PbSnO2 (P4/nmm); HSE06@PBE; calculated E_gap 1.1 eV
triclinic indium aluminum gallium nitride InAl2Ga3N6 (P1); HSE06@PBE; calculated E_gap 3.3 eV
monoclinic nickel trialuminide(010) slab (C2/m), t_film = 5.6 Å; DFT-PBEsol; calculated E_gap 0.0 eV; vs experiment: bulk NiAl3 (Pnma): band gap = 0 eV (metallic, no gap)
rhombohedral sodium potassium chloride NaKCl2(11-20) slab (R-3m), t_film = 6.4 Å; DFT-PBE; calculated E_gap 4.1 eV
zircon-type ZrSiO4(110) slab, t_film = 7.1 Å; RPBE; calculated E_gap 4.0 eV; vs experiment: bulk ZrSiO4 (body-centred tetragonal, I41/amd): band gap = 6.5 eV (approximate experimental value)
monoclinic thorium sulfide ThS3 (P2_1/m); rVV10; calculated E_gap 1.8 eV
rhombohedral tungsten molybdenum carbide WMoC(11-20) slab (R3m), t_film = 6.0 Å; DFT-PBE; calculated E_gap 0.0 eV
gray tin (elemental tin), (001) facet, 9.8 Å slab, dangling bonds saturated with H; PBEsol+D3; calculated E_gap 0.6 eV; vs experiment: bulk Sn (α, Fd-3m): band gap = 0.0 eV (0 K)
AlGaO3 (R3c); HSE06@PBE; calculated E_gap 6.0 eV; vs experiment: AlGaO3 (alloy, R-3c): band gap = 6.45 eV (film, XPS energy-loss onset)
trigonal gallium aluminum arsenide Ga3AlAs4(11-20) slab (P3m1), t_film = 8.0 Å; HSE06+D3(BJ); calculated E_gap 2.1 eV; vs experiment: Ga0.75Al0.25As (alloy, F-43m): band gap = 1.81 eV (film, 300 K, direct, reflectivity)
HfSnSe4 (P2/m), sheet, 3 layers; r2SCAN+D3(BJ); calculated E_gap 0.0 eV
β-GaS (P63/mmc), sheet, 1 layer; PBE+D3(BJ); calculated E_gap 2.6 eV; vs experiment: GaS (hexagonal layered, P63/mmc): optical gap = 3.02 eV (few layers, film, 2 layers, UV-visible absorption spectroscopy)
3R-MoSe2 (R3m); PBE+D3(BJ); calculated E_gap 0.7 eV; vs experiment: MoSe2 (3-layer polytype, R3m): optical gap = 1.4 eV (nanostructure, 2 layers, 4 K, photoluminescence)
trigonal Zn3SeTe2(11-20) slab (P3m1), t_film = 6.4 Å; HSE06@PBE; calculated E_gap 2.5 eV
orthorhombic CdZn3S2Se2 (Cmm2); HSE06@PBE; calculated E_gap 2.3 eV
orthorhombic TiGeSi(100) slab (Fdd2), t_film = 4.9 Å; DFT (LDA); calculated E_gap 0.0 eV
rhombohedral Li5TlIn intermetallic (R3m), (11-20) facet, t_film = 11.4 Å; DFT-r2SCAN; calculated E_gap 0.0 eV
cubic disilver oxide(111) slab, t_film = 8.1 Å; DFT-PBEsol; calculated E_gap 0.6 eV; vs experiment: Ag2O (Pn-3m): optical gap = 1.34 eV (roughly, from a Tauc plot that assumes an indirect gap, at an unstated temperature, by diffuse reflectance, on a powder)
beta-YPS; vdW-DF-cx; calculated E_gap 4.9 eV
CdI2-type magnesium diiodide (P-3m1), 2D slab, 2-layer stack; HSE06@PBE; calculated E_gap 4.6 eV
trigonal lithium metaniobate(11-20) slab, t_film = 7.7 Å; HSE06@PBE; calculated E_gap 4.8 eV; vs experiment: bulk LiNbO3 (R3c): band gap = 3.95 eV (optical absorption)
rhombohedral BiSbSeTe2 (R3m), 2D slab, 3-layer stack; PBE0@PBE; calculated E_gap 0.9 eV
demicheleite-(I) (bismuth thioiodide), (010) facet, t_film = 4.2 Å; HSE06@PBE; calculated E_gap 3.0 eV; vs experiment: bulk BiSI (Pnma): band gap = 1.63 eV (band-edge photoluminescence peak at room temperature)
monoclinic GeSi5 (Pm); PBE0@PBE; calculated E_gap 1.6 eV
Ag (Fm-3m), (111) surface, 12.0 Å film; r2SCAN+rVV10; calculated E_gap 0.0 eV; vs experiment: bulk Ag (Fm-3m): band gap = 0 eV (a metal, no gap)
tetragonal gallium(III) phosphate (I-4); HSE06@PBE; calculated E_gap 6.5 eV; vs experiment: GaPO4 (P3121): band gap = 7.1 eV
trigonal lutetium scandium oxide (P3m1); DFT (LDA); calculated E_gap 3.7 eV
orthorhombic Mn3ZnCo2Ga2N2 (Fmmm); DFT-PBE (remark: doubtful); calculated E_gap 0.0 eV
trigonal Si3Ge2Sn(11-20) slab (P3m1), 4.0 Å slab, dangling bonds saturated with H; DFT-PBEsol; calculated E_gap 2.0 eV
trigonal magnesium zinc telluride MgZnTe2(11-20) slab (P3m1), t_film = 11.2 Å; DFT-PBE; calculated E_gap 2.0 eV
HfZrO4 (Pmmn), (010) surface, 7.2 Å film; DFT-PBE; calculated E_gap 3.6 eV
monoclinic Ni3Cd2Sn2 intermetallic (C2/m), (001) facet, t_film = 14.7 Å; DFT-r2SCAN; calculated E_gap 0.0 eV